DFT results

Calculations on SnSc₂SrO₆ (space group R32) with r2SCAN meta-GGA yield a calculated band gap of 1.90 eV.
Calculations on MnTe (space group P6₃/mmc) (under 4 GPa pressure) with HSEsol yield a calculated band gap of 0.00 eV. In experiments on MnTe (NiAs type, P63/mmc) at ambient pressure, the band gap is 1.27 eV.
With GGA-PBEsol, we obtain for CdMgGe₂P₄ (space group I4̄) (ε_biax = +1.2% in the (001) plane) a calculated band gap of 1.22 eV.
Calculations on SnSi2O6 (space group C222) (at 2 GPa) with HSE06 hybrid DFT yield a calculated band gap of 5.20 eV.
With r2SCAN meta-GGA, we obtain for Hf₂N₂S (space group P6₃/mmc) a calculated band gap of 1.20 eV.
Calculations on HgMgS₂ (space group R3m) with HSE06@PBE yield a calculated band gap of 1.68 eV.
Calculations on ferroelectric TaLiO₃ (space group R3c) with HSE06@PBE yield a calculated band gap of 5.65 eV. When it is measured, the band gap is 4.71 eV (UV absorption edge).
With GGA-PBE, we obtain for SnSiO₄ (space group P2) a calculated band gap of 2.62 eV.
Calculations on HfPtS4 (space group P2/m) (+1.5% biaxial strain in the (100) plane) with HSE06@PBE yield a calculated band gap of 1.37 eV.
With HSE06@PBE, we obtain for Au₂AsPO₈ (space group C2) (ε_biax = +1.5% in the (001) plane) a calculated band gap of 3.46 eV.
With GGA-PBE, we obtain for MgCdZn2Te4 (space group Pm) a calculated band gap of 1.14 eV.
Calculations on Hf₂SrPbO₆ (space group I4̄2m) with PBE0 yield a calculated band gap of 5.34 eV.
With AM05, we obtain for Ti₂LaKO₆ (space group P4/mmm) a calculated band gap of 1.74 eV.
With HSE03, we obtain for hexagonal GeSb4Te7 (space group P-3m1) (remark: doubtful: the step to a band edge, which was taken from another method's bands, may not hold here) a calculated band gap of 0.27 eV. Measurements on GeSb4Te7 (amorphous) find an optical gap of 0.5 eV (film, optical transmission).
Calculations on ZnCdSeTe (space group R3m) (ε_biax = -1.6% in the (0001) plane) with mBJ yield a calculated band gap of 1.82 eV.
Calculations on In2AlSb3 (space group Imm2) (on the lattice of Ga2AlSb3) with GGA-PBEsol yield a calculated band gap of 0.85 eV.
Calculations on 1T-HfSe₂ with GW (G₀W₀@PBE) yield a calculated band gap of 1.03 eV. In the lab, it shows a band gap of 1.0 eV (295 K, scanning tunnelling spectroscopy).
With GGA-PBE, we obtain for Sn₄Ge₂SeTe₅ (space group P3m1) a calculated band gap of 0.36 eV.
Calculations on a sheet of KBiCl4 (on the lattice of AgBiCl4) with HSE06@PBE yield a calculated band gap of 3.83 eV.
With r²SCAN+D3(BJ), we obtain for As2SeTe2 (space group R3m) (remark: doubtful: the gap is so narrow that the bands may be crossed or inverted) a calculated band gap of 0.10 eV. In the lab, As2SeTe2 (amorphous) shows an optical gap of 0.83 eV (298 K, photon energy where absorption coefficient is about 8 cm-1, optical transmission).
Calculations on K6ZnTe4 (space group P63mc) with AM05 yield a calculated band gap of 1.82 eV.
Calculations on Ga₅P₄Sb (space group I4̄) with HSE06@PBE yield a calculated band gap of 1.99 eV.
With HSE06@PBE, we obtain for Sn₂LaLiO₆ (space group Pmm2) a calculated band gap of 3.47 eV.
With rev-vdW-DF2, we obtain for Mo₂WNbS₈ (space group Pmm2) (uniaxially strained by -3% along [010]) a calculated band gap of 0.00 eV.
With GGA-PBE, we obtain for TaMo₃S₆Se₂ (space group P3m1) a calculated band gap of 0.00 eV.
With HSE06@PBE, we obtain for BiSbTe₃ (space group P3m1) (under 0.5 GPa pressure) a calculated band gap of 0.47 eV.
With vdW-DF-C09, we obtain for WMo₃S₅Se₃ (space group P3m1) (ε_biax = -1.6% in the (0001) plane) a calculated band gap of 0.64 eV.
With HSE06 hybrid DFT, we obtain for SnGeTiSiO₈ (space group Imm2) a calculated band gap of 3.68 eV.
With GGA-PBE, we obtain for GeSi₂N₄ (space group Pm) a calculated band gap of 3.50 eV.
Calculations on Mo₃W₃B₂P₂ (space group Amm2) (under biaxial strain of +2% in the (001) plane, other dimensions fixed) with GGA-PBEsol yield a calculated band gap of 0.00 eV.
Calculations on Ti₂PbSrO₆ (space group Pmm2) (lattice parameters set to BaPbTi₂O₆ values) with PBEsol0 yield a calculated band gap of 4.07 eV. In the lab, Pb0.5Sr0.5TiO3 (alloy) shows an optical gap of 3.55 eV (film).
Calculations on GaTlMg₂ (space group F4̄3m) with PBEsol+D3(BJ)-ATM yield a calculated band gap of 0.00 eV.